PBEsol+DMFT gives the Fe-Pd compound FePd<sub>7</sub> (space group Fm-3m, cubic) ((110) plane strained biaxially by +0.75%) a computed bandgap energy of 0.00 eV.
PBEsol+DMFT predicts that gold niobium telluride (Au<sub>3</sub>NbTe<sub>4</sub>) (space group P-43m, cubic) has a computed bandgap energy of 1.01 eV.
DFT-HSE06 predicts that the Ca-Mg-Au-Ga compound Ca<sub>2</sub>MgAu<sub>4</sub>Ga<sub>3</sub> (space group P-4m2, tetragonal) has a computed bandgap energy of 0.00 eV.
AM05 gives Pd<sub>2</sub>Cs<sub>4</sub>Te<sub>3</sub>Se (space group Pm, monoclinic) a computed bandgap energy of 0.99 eV.
v2-sregTM predicts that Ca2Sc3Se6 (space group C2/m) (on the lattice of Ca2Sc3S6) has a computed bandgap energy of 0.00 eV.
DFT-HSE06 predicts that the Mg-Ti-Rh-Zn compound MgTiRh<sub>4</sub>Zn<sub>2</sub> (space group P4/mmm, tetragonal) (P4/mmm configuration, 67% heteroatomic pairs) has a computed bandgap energy of 0.00 eV.
DFT-r2SCAN gives lithium arsenate (space group P-43n, cubic) (biaxially strained by +3% in the (001) plane, cell otherwise fixed) a computed bandgap energy of 4.62 eV.
DFT-r2SCAN gives Zr3Se (space group Cmcm) a computed bandgap energy of 0.00 eV.
DFT-HSE06 gives the Ni-Cu-In compound Ni<sub>2</sub>CuIn<sub>4</sub> (space group R-3m, rhombohedral) a computed bandgap energy of 0.00 eV.
r2SCAN0 gives C<sub>6</sub>H<sub>18</sub>Cr<sub>2</sub>N<sub>12</sub> (space group R-3, rhombohedral) a computed bandgap energy of 6.07 eV.
DFT-HSE06 predicts that Sr2AuO2I (space group R-3m) (on the lattice of Ba2AuO2I) has a computed bandgap energy of 3.69 eV.
DFT-HSE06 gives rhombohedral aluminum carbide a computed bandgap energy of 2.18 eV. When Al4C3 (R-3m) is measured, the band gap is 2.3 eV (single crystal, optical absorption).
r2SCAN+rVV10 gives the Rh-Cu compound Rh<sub>2</sub>Cu<sub>7</sub> (space group P-31m, trigonal) a computed bandgap energy of 0.00 eV.
DFT (LDA) gives Ag3SO4F (space group P-43m) (-3.6% biaxial strain in the (001) plane) a computed bandgap energy of 0.43 eV.
AM05 predicts that cubic indium nitride (shear strain of +4.5% between the [110] and [001] directions) has a computed bandgap energy of 0.00 eV. In the lab, unstrained InN (zincblende, F-43m) shows a band gap of 0.61 eV (direct).
DFT-PBEsol predicts that Mn7Ni (space group Im-3m) has a computed bandgap energy of 0.00 eV.
HSE06+D3(BJ) gives titanium diselenide (space group P6<sub>3</sub>mc, hexagonal) ((0001) plane strained biaxially by -1%) a computed bandgap energy of 0.00 eV. When unstrained TiSe2 (1T, normal (undistorted) phase, P-3m1) is measured, the band gap is 0.08 eV (single crystal, ARPES).
OFR2 predicts that titanium niobium vanadium silicide (Ti<sub>2</sub>NbVSi<sub>4</sub>) (space group Pmmm, orthorhombic) ((010) plane strained biaxially by -1.5%) has a computed bandgap energy of 0.00 eV.
HSE06+D3(BJ) gives ScSeCl7 (space group P1) a computed bandgap energy of 4.18 eV.
r2SCAN+D3(BJ) predicts that RuN<sub>3</sub>O<sub>3</sub>Br (space group P6<sub>3</sub>mc, hexagonal) has a computed bandgap energy of 1.27 eV.
DFT-r2SCAN gives SnPb<sub>4</sub>S<sub>2</sub>Se<sub>3</sub> (space group R-3m, rhombohedral) (biaxially strained by +2% in the (0001) plane, cell otherwise fixed) a computed bandgap energy of 0.45 eV.
DFT-HSE06 gives CaCuAuSn2 (space group P2/c) a computed bandgap energy of 0.00 eV.
DFT-HSE06 predicts that TlK<sub>2</sub>PO<sub>4</sub> (space group Imm2, orthorhombic) has a computed bandgap energy of 5.06 eV.
TPSS gives tungsten titanium silicide (WTiSi<sub>2</sub>) (space group Pmn2<sub>1</sub>, orthorhombic) ((010) plane strained biaxially by -3.6%) a computed bandgap energy of 0.00 eV.
WC gives Rb2K2AgAuP2 (space group Pm) (+1.5% biaxial strain in the (010) plane) a computed bandgap energy of 1.04 eV.
optB88-vdW gives kawazulite (Bi<sub>2</sub>Te<sub>2</sub>Se) (-1.5% strain applied along the [1-100] axis) a computed bandgap energy of 0.28 eV. As measured, unstrained Bi2Te2Se (R-3m) has a band gap of 0.3 eV.
DFT-r2SCAN gives NaMg2InSe4 (space group Aem2) a computed bandgap energy of 1.87 eV.
rVV10 predicts that C24H18N6 (space group P-1) (+2.4% biaxial strain in the (010) plane, other dimensions held) (remark: doubtful: the gap is so narrow that the bands may be crossed or inverted) has a computed bandgap energy of 0.12 eV.
evGW0@r2SCAN predicts that C<sub>14</sub>H<sub>8</sub>S<sub>2</sub> (space group P2<sub>1</sub>/c, monoclinic) has a computed bandgap energy of 4.62 eV. Experiment gives C14H8S2 (P21/c) an optical gap of 3.25 eV (powder, absorption edge in diffuse reflectance).
DFT-HSE06 gives GaIn<sub>5</sub>P<sub>2</sub>As<sub>4</sub> (space group P4mm, tetragonal) (at p = 4.5 GPa) a computed bandgap energy of 0.00 eV.
GW (G0W0@PBE) gives Mg2SnTe4 (space group I-42m) a computed bandgap energy of 2.00 eV.
DFT-r2SCAN predicts that zinc molybdenum fluoride (ZnMoF<sub>6</sub>) (space group R-3, rhombohedral) has a computed bandgap energy of 0.57 eV.